DFT results

* tetragonal barium diselenide (I4/mcm, #140): hybrid DFT (HSE06) mean atomic volume 31.6 Å^3/atom; vs measured: BaSe2 (C2/c): volume 33.10 Å³/atom (diffraction)
* cubic Rb2NaYF6 (rubidium sodium yttrium fluoride) (Fm-3m, #225): DFT-PBE mean atomic volume 18.3 Å^3/atom; vs measured: volume 17.59 Å³/atom (diffraction)
* rhombohedral Zn2Co3FeO8 (zinc cobalt iron oxide) (R-3m, #166): r2SCAN+U mean atomic volume 9.7 Å^3/atom
* orthorhombic ScCrO2(OH)2 (Fdd2, #43): hybrid DFT (HSE06) mean atomic volume 8.5 Å^3/atom